{"formula": "olivine-type beryllium aluminum oxide", "xc": "DD-RSH-CAM", "calculated bandgap energy [eV]": 10.40, "measured": "band gap 9.0 eV (single crystal, 300 K, estimate from VUV reflection and luminescence excitation spectra)"}
{"formula": "Ga2In4SbAs5", "sg": "Pmm2, no. 25", "xc": "HSE06", "calculated bandgap energy [eV]": 0.34}
{"formula": "Cu5Ni2Co2C", "sg": "P3m1, no. 156", "xc": "r2SCAN", "calculated bandgap energy [eV]": 0.00}
{"formula": "Ru3TiGe2", "sg": "P-3m1, no. 164", "xc": "revTPSS", "calculated bandgap energy [eV]": 0.00}
{"formula": "Al5C3N", "sg": "P63/mmc", "xc": "evGW0", "calculated bandgap energy [eV]": 2.76, "measured": "Al5C3N (alloy, P63/mmc): band gap 2.2 eV"}
{"formula": "ETO", "sg": "Pm-3m, no. 221", "xc": "HSE06", "calculated bandgap energy [eV]": 0.62}
{"formula": "TiMn2O5", "sg": "P-1, no. 2", "xc": "HSE06", "calculated bandgap energy [eV]": 2.64}
{"formula": "Ba32Y15AgO48F16", "sg": "Cm", "xc": "r2SCAN", "calculated bandgap energy [eV]": 1.51}
{"formula": "AlNiAgCl6", "sg": "R3, no. 146", "xc": "HSE06", "calculated bandgap energy [eV]": 3.71}
{"formula": "Hf3Zn8Mg24Li4O40", "sg": "P1, no. 1", "xc": "HSE06", "calculated bandgap energy [eV]": 5.39}
{"formula": "RuOF2", "sg": "Cmmm, no. 65", "xc": "HSE06", "calculated bandgap energy [eV]": 2.25}
{"formula": "Sn12GdSr2KO16", "sg": "P3, no. 143", "xc": "HSE06", "calculated bandgap energy [eV]": 2.44}
{"formula": "ordered In0.5Ga0.5N", "sg": "C222, no. 21", "xc": "HSE06", "calculated bandgap energy [eV]": 1.15, "measured": "In0.5Ga0.5N (alloy, wurtzite, P63mc): band gap 1.75 eV (film, 295 K, optical absorption)"}
{"formula": "Zr5Ge4", "sg": "P4/m, no. 83", "xc": "r2SCAN", "calculated bandgap energy [eV]": 0.00}
{"formula": "MnCaSi2O6", "sg": "C2/c, no. 15", "xc": "r2SCAN+U", "calculated bandgap energy [eV]": 3.69}
{"formula": "NbAg3S4", "sg": "P-43n, no. 218", "xc": "HSE06", "calculated bandgap energy [eV]": 1.12}